{"formula": "GaCl3", "sg": "#12", "xc": "r2SCAN meta-GGA", "conduction-band effective mass [m₀]": 0.71}
{"formula": "BaHfN2", "sg": "#14", "xc": "r²SCAN+rVV10", "K0 [GPa]": 69}
{"formula": "Rh2SnAs", "sg": "#4", "case": "(102) surface", "xc": "r²SCAN+rVV10", "surface energy [J m⁻²]": 0.93}
{"formula": "RhSn10Ge4SbO32", "sg": "#8", "xc": "HSE06 hybrid DFT", "calculated Eg [eV]": 1.62}
{"formula": "2H-VSe2", "sg": "#194", "xc": "HSE06 hybrid DFT", "calculated Eg^dir [eV]": 0.89}
{"formula": "Mg5Zn2NiO8", "sg": "P4/mmm", "case": "face: (0 0 1)", "xc": "r²SCAN+U", "weighted surface energy of the Wulff shape [J m⁻²]": 1.00, "dominant facet family's share of the equilibrium crystal shape (ECS) area [%]": 65, "degree of flatness of the equilibrium particle shape": 1.08, "crystal elongation from the Wulff construction": 1, "sphericity of the Wulff shape": 0.81, "formation energy at a particle size of 5 nm [eV/atom]": -2.380}
{"formula": "LiSr8Cu3(AsO4)7(SO4)", "sg": "#6", "xc": "r²SCAN+U", "shear modulus G [GPa]": 20, "Young modulus [GPa]": 53}
{"formula": "L12 ScAl3", "sg": "#221", "xc": "r2SCAN meta-GGA", "signed spin polarisation of the current (majority +, minority −) [%]": 0.00, "minimum plasma energy ħω_p over all directions [eV]": 5.94, "maximum plasma frequency over all directions [eV]": 5.94, "resistivity × mean free path (ρλ) [10⁻¹⁶ Ω m²]": 13.2, "ρλ along the best axis [10⁻¹⁶ Ω m²]": 13.2, "resistivity–mean free path product along the least favorable axis [10⁻¹⁶ Ω m²]": 13.2}
{"formula": "AcAl2", "sg": "Imma", "case": "(011) surface", "xc": "r2SCAN meta-GGA", "workfunction [eV]": 2.46}
{"formula": "SrCu16Be7SnSi7Te32", "sg": "#111", "xc": "HSEsol", "calculated density [g/cm³]": 5.69}
{"formula": "LiScTe2", "sg": "P3m1", "xc": "r2SCAN meta-GGA", "K0 [GPa]": 34}
{"formula": "FeAu", "sg": "#129", "xc": "r2SCAN meta-GGA", "site magnetic moment (max.) [μ_B]": 3.03, "Js [T]": 1.17, "abs(P(EF)) [%]": 61, "min(E_non-FM) − EFM [meV per magnetic atom]": 16.3, "measured": "FeAu (P4/mmm): ordered moment = 2.5 μB (film, for Fe)"}
{"formula": "Zr5TlB8Bi", "sg": "#156", "xc": "r²SCAN+rVV10", "volume per atom [Å³ per atom]": 13.4}
{"formula": "NaCaNd3GeS4", "sg": "#8", "case": "(010) surface", "xc": "r2SCAN meta-GGA", "remark": "4f levels left out", "ionization energy [eV]": 3.60}
{"formula": "Cs3InO3", "sg": "#12", "xc": "r2SCAN meta-GGA", "calculated density [g/cm³]": 5.26, "E_compound − E_competing phases [meV/atom]": 8, "E_coh [eV/atom]": 3.37}
{"formula": "YFe2Si2", "sg": "#139", "xc": "r2SCAN meta-GGA", "calculated density [g/cm³]": 5.47, "E_compound − E_competing phases [meV/atom]": -33, "E_coh [eV/atom]": 5.14, "Fermi-level density of states [per eV per atom]": 0.27}